Calculations on Bi substituting for Te in HfSTe [P-3m1] (1 in 8) with r²SCAN+D3(BJ) yield a density of electronic states g(E) within roughly 0.4 eV on either side of the Fermi level of 0.287 states/eV per atom.

Calculations on a Ni-on-Ta substitution (NiTa) in wolframite-type gallium tantalate (site fraction 1/4) with HSE06 yield a calculated widest gap in the density of states around EF of 2.235 eV, a calculated HOMO-LUMO gap of 0.328 eV, a total spin magnetic moment of the cell of 1 Bohr magnetons and a highest spin moment of any atom of 0.402 Bohr magnetons. In experiments on undoped GaTaO4 (P2/c), the band gap is 4.61 eV (powder, diffuse reflectance).